First-principles data

Crystal	Symmetry	System	Theory	Remark	Calculated direct band gap [eV]	experimental value
Ga$_{3}$B$_{2}$N$_{5}$	I$\bar{4}$m2	-	DFT-LDA	-	2.974	-
Ca3SiSe	P3m1	-	GW (G0W0 from PBE)	-	1.661	-
Zn$_{3}$LuPAs$_{2}$	P$\bar{6}$m2	-	DFT (PBE)	-	0.869	-
Al4AsSb3	R3m	+3% biaxial strain in the (0001) plane	PBE0	-	1.340	-
Sn$_{2}$CdO$_{3}$	C2/m	ε_[010] = +2.4%, uniaxial	DFT (r2SCAN)	-	1.986	-
PtTe$_{2}$	-	2D sheet, +2.25% uniaxial strain along the shortest lattice vector, other dimensions fixed	DFT (r2SCAN)	-	1.133	-
SiCO4	Cmmm	-	HSE06@PBE	-	4.327	-
InGa3Al2N6	Cm	+1% biaxial strain in the (001) plane	HSE06@PBE	-	2.819	-
Al2Te3	Cc	-	mBJ	-	1.831	Al2Te3 (hexagonal, P63mc): band gap = 2.2 eV
wadsleyite (Mg$_{2}$SiO$_{4}$)	Imma	ε_[001] = +1%, uniaxial	DFT (PBEsol)	-	4.584	unstrained Mg2SiO4 (forsterite, Pnma): band gap = 8.7 eV (300 K, normal-incidence specular reflectance)
NbLiO$_{3}$	Pna2$_{1}$	-	HSE06@PBE	-	5.158	NbLiO3 (R3c): smallest direct gap = 3.8 eV (single crystal, optical absorption)
huntite-type Ga$_{3}$YB$_{4}$O$_{12}$	-	-	DFT (PBE)	-	4.703	-
beta-NaS	-	under biaxial strain of +3% in the (0001) plane, other dimensions fixed	HSE06@PBE	-	2.371	-
HfZr$_{2}$O$_{6}$	P$\bar{3}$m1	at 2.5 GPa	WC	-	3.625	-
CuHFCl	R3m	+2% equibiaxial strain in (0001)	B3LYP	-	3.120	-
ordered RuGe$_{0.5}$Si$_{0.5}$	P2$_{1}$	ε_[010] = -0.8%, uniaxial	HSE06@PBE	doubtful: the k-points may have missed a band edge, or a crossing of bands	0.329	unstrained RuGe0.5Si0.5 (alloy, P213): band gap = 0.2 eV (electrical transport)
18R-ZnS	-	-	DFT-LDA	-	2.401	ZnS (β, F-43m): band gap = 3.6 eV (0 K)
1T-SnS$_{2}$	-	uniaxial strain ∥ [11$\bar{2}$0]: -3%, transverse dimensions constant	HSE06@PBE	-	2.704	unstrained SnS2 (CdI2 type (C6), P-3m1): smallest direct gap = 2.88 eV (direct transition, optical absorption)
InCu$_{2}$ScO$_{4}$	P$\bar{3}$m1	-	GW (G0W0 from PBE)	-	2.021	-
ZrOS	P$\bar{4}$m2	-	DFT (PBEsol)	-	1.468	-
PtZrTiS6	-	sheet, +1.5% biaxial strain in its plane	GFN1-xTB (tight binding)	-	0.737	-
zinc-blende AlAs	F$\bar{4}$3m	-	hybrid DFT (HSE06)	-	2.897	smallest direct gap = 2.95 eV (cubic)
GeBi2Te4	-	sheet	hybrid DFT (HSE06)	-	0.869	-
HfSn2S3Se3	P3m1	-	r2SCAN+D3(BJ)-ATM	-	1.585	-
zinc-blende GaAs	F$\bar{4}$3m	-	hybrid DFT (HSE06)	-	1.622	band gap = 1.42 eV (sphalerite, 298 K)
ordered In$_{0.375}$Ga$_{0.5}$Al$_{0.125}$S	P3m1	in the unit cell of In$_{3}$Ga$_{4}$AlSe$_{8}$	HSE06@PBE	-	1.272	-
ceria (CeO$_{2}$)	-	-	hybrid DFT (HSE06)	-	3.631	smallest direct gap = 3.27 eV (cubic fluorite, powder, UV-vis absorption)
NbVK$_{2}$O$_{6}$	Pm	-	DFT (PBE)	-	1.819	-
Bi$_{2}$S$_{2}$Te	I4$_{1}$md	-	DFT-LDA	-	1.162	-
Lu$_{4}$PO$_{4}$Cl	C2/m	-	DFT (r2SCAN)	-	0.921	-
telluronevskite (Bi3TeSe2)	P-3m1	-	r2SCAN+D3(BJ)	doubtful: the gap is so narrow that the bands may be crossed or inverted	0.032	-
TiPN$_{3}$	Amm2	-	GW (G0W0 from PBEsol)	-	1.775	-